Calculated properties

| formula | symmetry | case | theory | remark | result | expt. |
|---|---|---|---|---|---|---|
| AgAlO2 | P63/mmc | -1% biaxial strain in the (0001) plane | r²SCAN | - | a 2.851 Å; unit-cell edge length c 12.29 Å; D_calc 6.409 g/cm^3; mean distance to the closest neighbouring atom 1.957 Å; minimum first-shell coordination distance d_min of O 1.906 Å; maximum distance from O to its first-shell neighbors 2.111 Å | unstrained AgAlO2 (P63/mmc): a = 2.896, c = 12.219 Å (structure determination) |
| potassium lithium vanadium oxide KLi2VO4 | I-42m | - | SevenNet-l3i5 (machine-learned potential) | - | frequency of the lowest Γ-point optical mode (negative values denote imaginary frequencies) 147.4 cm^-1 | - |
| lanthanum nickel silicide LaNi2Si2 | I4/mmm | on the lattice of ScNi2Si2 | LDA | doubtful: the average over energy may be far from the value at the Fermi level itself, and can even change the other way | average DOS within approximately ±0.2 eV of the Fermi level 0.844 states/eV per atom | - |
| GePb2C2Sn | I-4m2 | - | GGA-PBEsol | - | frequency of the lowest Γ-point optical mode (negative values denote imaginary frequencies) 38.04 cm^-1 | - |